{"formula": "wurtzite AlN", "sg": "P63mc", "xc": "DFT (PBEsol)", "aggregate compressional wave velocity V_P [km s⁻¹]": 10.55, "speed of sound (shear waves, polycrystal) [km s⁻¹]": 6.069, "Debye temperature from elastic constants [K]": 917.5, "expt.": "longitudinal speed of sound = 10127 m/s, or 10.127 km/s (wurtzite), transverse speed of sound = 6333 m/s (wurtzite), Debye temperature = 1150 K (wurtzite)"}
{"formula": "Ca3Sr", "sg": "Pm-3m", "xc": "DFT (r2SCAN)", "aggregate compressional wave velocity V_P [km s⁻¹]": 3.718, "speed of sound (shear waves, polycrystal) [km s⁻¹]": 1.999, "Debye temperature from elastic constants [K]": 184.8}
{"formula": "zinc-blende CdSe", "xc": "PET-OMAD-S (machine-learned potential)", "aggregate compressional wave velocity V_P [km s⁻¹]": 3.525, "speed of sound (shear waves, polycrystal) [km s⁻¹]": 1.591, "Debye temperature from elastic constants [K]": 175.6, "expt.": "CdSe (P63mc): longitudinal speed of sound = 3.86 km/s (single crystal, 300 K, piezoelectrically active mode), Debye temperature = 181 K; CdSe (hexagonal, class 6mm, P63mc): transverse speed of sound = 1540 m/s (piezoelectrically stiffened shear mode v4D)"}
{"formula": "YPdIn", "sg": "F-43m", "xc": "PET-MAD-S 1.6 (machine-learned potential)", "aggregate compressional wave velocity V_P [km s⁻¹]": 3.760, "speed of sound (shear waves, polycrystal) [km s⁻¹]": 1.573, "Debye temperature from elastic constants [K]": 182.3}
{"formula": "BaCaZr2O6", "sg": "Fm-3m", "xc": "SevenNet-0 (machine-learned potential)", "aggregate compressional wave velocity V_P [km s⁻¹]": 7.314, "speed of sound (shear waves, polycrystal) [km s⁻¹]": 4.134, "Debye temperature from elastic constants [K]": 556.0}
{"formula": "Ni", "sg": "Fm-3m", "xc": "CHGNet 0.3.0 (machine-learned potential)", "aggregate compressional wave velocity V_P [km s⁻¹]": 5.825, "speed of sound (shear waves, polycrystal) [km s⁻¹]": 2.753, "Debye temperature from elastic constants [K]": 417.9, "expt.": "longitudinal speed of sound = 5630 m/s (from measured elastic properties), transverse speed of sound = 3 km/s (polycrystal, 295 K), Debye temperature = 450 K (fcc)"}
{"formula": "CoCuCr4O8", "sg": "F-43m", "xc": "MACE-MPA-0 (machine-learned potential)", "remark": "not the ground state", "aggregate compressional wave velocity V_P [km s⁻¹]": 6.402, "speed of sound (shear waves, polycrystal) [km s⁻¹]": 2.911, "Debye temperature from elastic constants [K]": 442.7}
{"formula": "NaCl-type SnS", "xc": "DFT (r2SCAN)", "aggregate compressional wave velocity V_P [km s⁻¹]": 4.494, "speed of sound (shear waves, polycrystal) [km s⁻¹]": 2.556, "Debye temperature from elastic constants [K]": 291.1, "expt.": "SnS (Pnma): longitudinal speed of sound = 3715 m/s (ultrasonic pulse echo), transverse speed of sound = 1.701 km/s (ultrasonic pulse echo), Debye temperature = 198 K (from elastic constants, ultrasonic pulse echo)"}